{"formula": "KSO2Br", "sg": "No. 59", "xc": "r2SCAN+rVV10", "shear modulus [GPa]": 5, "Young's modulus E [GPa]": 14}
{"formula": "Hf8SbTe7Se32", "sg": "No. 12", "xc": "DFT (LDA)", "shear modulus [GPa]": 21, "Young's modulus E [GPa]": 54}
{"formula": "cobalt monogermanide (CoGe)", "sg": "No. 221", "xc": "DFT-r2SCAN", "net spin moment [μ_B/atom]": 0.46}
{"formula": "Heusler InTiPd2", "xc": "DFT-r2SCAN", "shear modulus [GPa]": 30, "Young's modulus E [GPa]": 85}
{"formula": "MgHfO3", "sg": "R-3", "case": "neutral O vacancy", "xc": "DFT-r2SCAN", "net magnetic moment of the vacancy supercell relative to the pristine supercell [μB]": 0.00}
{"formula": "Hf2SmN3", "sg": "No. 164", "xc": "DFT-r2SCAN", "volumetric mass density [g/cm^3]": 11.85, "ΔE vs. competing phases [meV atom⁻¹]": 7, "DOS at E_F [per eV per atom]": 0.27}
{"formula": "monocalcium gallate (CaGa2O4)", "sg": "No. 4", "xc": "DFT-HSE06", "calculated direct gap E_g^dir [eV]": 4.79}
{"formula": "TiNi24Sr23O72", "sg": "No. 1", "xc": "r2SCAN+U", "remark": "the magnetic order is undecided", "maximum local magnetic moment [μB]": 0.92, "magnetisation μ_0M [T]": 0.02}
{"formula": "orthorhombic LaScO3", "sg": "Pnma", "xc": "DFT-HSE06", "calculated direct gap E_g^dir [eV]": 5.86, "experimental value": "band gap = 6.0 eV (onset of optical conductivity)"}
{"formula": "W2NaK3O8", "sg": "No. 15", "xc": "r2SCAN+rVV10", "average volume per atom [A^3/atom]": 16.5, "experimental value": "volume = 17.39 Å³/atom (293 K, diffraction)"}
{"formula": "Co2MoTa3(131) slab", "sg": "No. 42", "case": "spin-restricted", "xc": "DFT-r2SCAN", "specific surface energy [J m-2]": 2.85}
{"formula": "MoNb4Sb4", "sg": "No. 87", "xc": "DFT-r2SCAN", "net spin moment [μ_B/atom]": 0.00}